Calculated properties

At the r2SCAN level, K2SBr3Cl3 (space group Fmm2, no. 42) shows a median energy of optical excitations of 3.948 eV.

At the LDA level, C6H2F4 (space group P21/c) (remark: doubtful) shows a directionally averaged hole effective mass (harmonic mean) of 2.370 mₑ.

According to r2SCAN+rVV10, CoPt3Pd4 intermetallic (space group C2/m, no. 12) has a magnetic moment per atom of 0.55 μB/atom.

At the HISS level, Mn2AlB2 MAB phase (space group Cmmm, no. 65) (+2% [001] uniaxial strain, lateral dimensions fixed) (remark: doubtful: the cells may be in different spin or electronic states, so their differences needn't come from the stated change) shows a magnetic moment per atom of 1.11 μB/atom.

At the r2SCAN level, scheelite-type BaMoO4 (space group I4_1/a, no. 88) (+3% uniaxial strain parallel to [100]) shows a directionally averaged hole effective mass (harmonic mean) of 3.087 mₑ, a strain energy per atom of 2.272 meV per atom and a tension-positive uniaxial stress of 1.567 GPa.

At the r2SCAN level, ordered KPt2Se0.5S2.5 (space group Cm, no. 8) (remark: doubtful: two programs disagree under PBEsol) shows a directionally averaged hole effective mass (harmonic mean) of 1.633 mₑ.

According to HISS, Zr3Pd4In2 (space group P-3m1) (at 3 GPa) has a calculated E_gap of 0.00 eV.

At the PET-OMat-S (machine-learned potential) level, FeVO4 (iron vanadium oxide) (space group Cmmm, no. 65) (remark: without LO-TO splitting) shows a highest Γ-point phonon frequency of 729 1/cm.

According to rev-vdW-DF2, SiI3At (space group Pmn2_1, no. 31) has an average electron effective mass of 1.33 mₑ.

According to MACE-MPA-0 (machine-learned potential), ordered ZnGe0.5Si0.5As2 (space group I-42m, no. 121) has a heat of formation of -0.16 eV per atom.

Experimentally, C14H8ClNO2 (P212121) at ambient pressure has a volume of 10.99 Å³/atom (294 K, diffraction). At the rVV10 level, C14H8ClNO2 (space group P2_12_12_1, no. 19) (at 4.5 GPa) shows a volume of 8.7 Å³/atom.

According to HSE06, Cu3BrI2 (space group Imm2, no. 44) has a calculated E_gap of 2.49 eV.